As measured, NaNbS2 (P63/mmc) has a volume of 17.81 Å³/atom (diffraction). When NaNbS2 [P-6m2] is calculated with r²SCAN, the volume is 17.9 Å³/atom.

When TiRu3O8 [Immm] is calculated with HSE06 (remark: doubtful: it includes the strain energy of another functional's geometry), the energy of formation is -1.43 eV/atom.